DFT results

O7RuSr3Ti (I4mm, No. 107), neutral Sr vacancy defect (site 1 of 3), 48-atom cell, from the pure elements by hybrid DFT (HSE06) (remark: doubtful: it includes the strain energy of another functional's geometry) → ΔEf 5.23 eV
PtTe6V2, neutral Pt-on-vanadium antisite defect in a sheet, 27-atom cell by DFT (r2SCAN) → thickness excluding van der Waals radii 3.780 angstrom, average outward displacement of the defect's nearest neighbors -0.029 angstrom, maximum atomic displacement in the host lattice 0.189 angstrom
Gd2Zr2O7 (Fd-3m) by optPBE-vdW → largest local spin magnetic moment μ_spin 6.761 Bohr magnetons
I2Mg (P3m1, No. 156), nanosheet, 1 layer by HSEsol → ionization energy 7.09 eV
Hf6Al2N (Fm-3m) by hybrid DFT (HSE06) → electronic density of states near the Fermi level (within about 0.2 eV) 0.719 states/eV per atom
AlO6Sc2V (R3, No. 146) by DFT (PBEsol) → formation energy from the elements -3.10 eV atom⁻¹
Co2SiTi, (110)-oriented film, about 8 Å thick by PBEsol+DMFT → highest long-lived on-site d-electron moment in the paramagnetic (PM) phase 0.288 Bohr magnetons, max. d-shell μ_inst 1.590 Bohr magnetons, quasiparticle mass renormalization 1.443
Au2Co3Ru4 (Fmm2, No. 42) by TM (remark: not the ground state; doubtful: it includes the strain energy of another functional's geometry) → formation energy from the elements 0.27 eV atom⁻¹
HgB24P10As10Sb5 (C2) by DFT (r2SCAN) (remark: doubtful: the moment doesn't fit the electron count, so bands are partly filled on this k-mesh) → computed energy separation between the highest filled and lowest empty states 0.000 eV
Mg3S2Se (Immm), (010) surface, 13.2 Å film by hybrid DFT (HSE06) → ionization energy 5.61 eV
BaIn6Pt4 (001) (I-42m, No. 121), 5.0 Å film by HSE12 → computed bandgap 0.00 eV
AlCuPtRh (F-43m, No. 216), Cu-site Ag, 1 in 8 by PBEsol+DMFT → highest long-lived on-site d-electron moment in the paramagnetic (PM) phase 0.058 Bohr magnetons, max. d-shell μ_inst 1.124 Bohr magnetons
W3MoSe3Te5 (P3m1), Pt substituting for W (next to 6 Se), 1 in 9 by r2SCAN+rVV10 → a 3.492 angstrom, unit-cell parameter c 27.46 angstrom, average of the 6 shortest interatomic distances from the doping site 2.599 angstrom, volume change per atom 2.158 %
hexagonal perovskite Ba5Nb4O15, Nb-site Zr (3-fold site), 1 in 4 by DFT (r2SCAN) → net spin magnetic moment per cell 1.001 Bohr magnetons, largest local spin magnetic moment μ_spin 0.271 Bohr magnetons
Ta2WMoP4 (P-6m2), neutral Ta vacancy, 32-atom cell by DFT (PBEsol) (remark: doubtful: the average over energy may be far from the value at the Fermi level itself, and can even change the other way) → electronic density of states near the Fermi level (within about 0.4 eV) 0.389 states/eV per atom
V3B3C (Cmcm), (001) surface, 7.4 Å film by hybrid DFT (HSE06) → vacuum work function 4.51 eV
AsCs2Tl (P21/m, No. 11), Tl-site Hg, 25% Hg by DFT (r2SCAN) → a 8.264 angstrom, lattice parameter b 5.057 angstrom, unit-cell parameter c 8.529 angstrom, average of the 3 shortest interatomic distances from the doping site 2.933 angstrom, volume change per atom 0.056 %
columbite O2Ti (110), 3.5 Å film by HISS → computed min. direct gap 5.813 eV; vs observed: bulk O2Ti (anatase, I41/amd): smallest direct gap 3.98 eV (experiment quoted from earlier work)
AsCuMg (11-20) (P3m1, No. 156), 8.2 Å film by DFT (r2SCAN) → E_surf 0.85 J/m²
Ga2PtRh3 (P2/m, No. 10) by SG4 → electronic density of states near the Fermi level (within about 0.4 eV) 0.694 states/eV per atom
CoSn2 (I4/mcm, No. 140), Co-site Pt, 1 in 8 by DFT (PBEsol) → ΔE_sub -0.67 eV
Pb4Se3Te (100) (Imm2, No. 44), 6.2 Å film by DFT (PBEsol) → average distance from each atom to its closest neighbor 2.856 angstrom, geometric slab thickness excluding atomic radii 3.546 angstrom, min. internuclear distance 2.797 angstrom
Mg4SnSiO8 (P3m1), neutral Sn interstitial, 42-atom cell, from the pure elements by MACE-MPA-0 (machine-learned potential) → ΔEf 2.66 eV
Ru by DFT (PBEsol) → electronic density of states near the Fermi level (within about 0.4 eV) 0.805 states/eV per atom
AuLaS2 (010) (C2/m, No. 12), 11.5 Å film by r2SCAN+D3(BJ) → ionization energy 5.14 eV
Al5Ba3 (P63/mmc, No. 194), neutral Ba vacancy defect (14-fold site), 32-atom cell by r2SCAN+D3(BJ) → electronic density of states near the Fermi level (within about 0.4 eV) 0.470 states/eV per atom
Al8CaFe4 (C2/m, No. 12), neutral Al vacancy defect (14-fold site), 26-atom cell, from the pure elements by DFT (PBEsol) → ΔEf 2.39 eV
NbMoS2Se2 (Pmm2), neutral S vacancy (next to 2 Mo and 1 Nb), 24-atom cell by SG4 → electronic density of states near the Fermi level (within about 0.4 eV) 0.498 states/eV per atom
CdI2-type NiO2, Ni-site Na, 1 in 9 by DFT (LDA) → computed energy separation between the highest filled and lowest empty states 0.000 eV
AuPt2Y3Zn3 (P31m, No. 157), Pt-site Mn, 1 in 6 by MACE-MPA-0 (machine-learned potential) → ΔE_sub 3.06 eV
chalcopyrite MgP2Si by hybrid DFT (HSE06) → computed widest gap in the density of states around EF 2.032 eV, computed energy separation between the highest filled and lowest empty states 2.032 eV; vs observed: band gap 2.34 eV (chalcopyrite, UV-vis-NIR transmittance)
Ca2Pd3 (Cmce, No. 64) by r2SCAN+rVV10 → formation energy from the elements -0.66 eV atom⁻¹